{"compound": "CdI2-type cobalt diiodide", "method": "MS2", "spin moment per Co atom [Bohr magnetons]": 2.52}
{"compound": "niobium metal", "space_group": "Im3̄m", "method": "optB88-vdW", "length of lattice vector a [Å]": 3.305, "expt.": "a = 3.295 Å (bcc (A2))"}
{"compound": "Si2ON2", "space_group": "Cmc21", "method": "r²SCANh", "compression modulus [GPa]": 140}
{"compound": "KEuPSe4", "space_group": "P21/m", "method": "r²SCANh", "length of lattice vector a [Å]": 6.905, "unit-cell edge length b [Å]": 7.051, "unit cell dimension c [Å]": 9.030, "beta [°]": 107.25, "expt.": "a = 6.847, b = 6.952, c = 9.044 Å (crystal structure refinement, on the paper's own axes)"}
{"compound": "RDP (RDP)", "space_group": "I4̄2d", "method": "r²SCANh", "computed energy band gap [eV]": 7.10}
{"compound": "rock-salt rubidium fluoride", "space_group": "Fm3̄m", "method": "revPBE", "compression modulus [GPa]": 19, "expt.": "bulk modulus 26.2 GPa (rocksalt, 293 K)"}
{"compound": "beta-GaS", "space_group": "P63/mmc", "method": "r²SCAN-L", "computed energy band gap [eV]": 2.12, "expt.": "band gap 2.5 eV"}
{"compound": "aluminum oxide chloride", "space_group": "Pmmn", "method": "PBE+D3", "V/N [A^3/atom]": 15.0, "expt.": "volume 16.71 Å³/atom (diffraction)"}
{"compound": "Na2In2SiS6", "space_group": "Cc", "system": "on the r2SCAN structure", "method": "HSE06", "computed smallest direct band-gap energy Eg,dir [eV]": 3.46, "expt.": "band gap 3.27 eV (monoclinic)"}
{"compound": "C49 zirconium disilicide", "method": "revPBE", "compression modulus [GPa]": 122}
{"compound": "M-type hexaferrite barium ferrite", "method": "r²SCAN+D3", "remark": "D3 may have made this false", "magnetic moment [μB per atom]": 0.62, "expt.": "saturation moment per atom 0.625 μB (M-type hexagonal ferrite (magnetoplumbite), 0 K)"}
{"compound": "chalcopyrite cadmium germanium diphosphide", "method": "LAK", "V/N [A^3/atom]": 23.5, "expt.": "volume 22.15 Å³/atom (diffraction)"}
{"compound": "Ba₂GdInTe₅", "space_group": "Cmc2₁", "method": "revPBE", "remark": "in its own antiferromagnetic order", "magnetic moment [μB per atom]": 0.00}
{"compound": "Ba₂InSe₅Sm", "space_group": "Cmc2₁", "method": "BEEF-vdW", "V/N [A^3/atom]": 31.8, "expt.": "volume 29.67 Å³/atom (153 K, diffraction)"}
{"compound": "rutile-type manganese difluoride", "method": "PBE+D3", "remark": "D3 may have made this false; without LO-TO splitting", "highest-frequency Γ mode without LO–TO splitting [cm-1]": 452, "expt.": "highest zone-centre phonon 476 cm⁻¹ (polarized Raman scattering at room temperature)"}
{"compound": "orthorhombic O₃TiY", "method": "HSE06", "rigidity modulus μ of the isotropic aggregate [GPa]": 74.6, "E (polycrystalline average) [GPa]": 198, "Poisson's ratio of a randomly oriented polycrystal": 0.326, "C11 [GPa]": 312, "C12 [GPa]": 163, "C13 [GPa]": 163}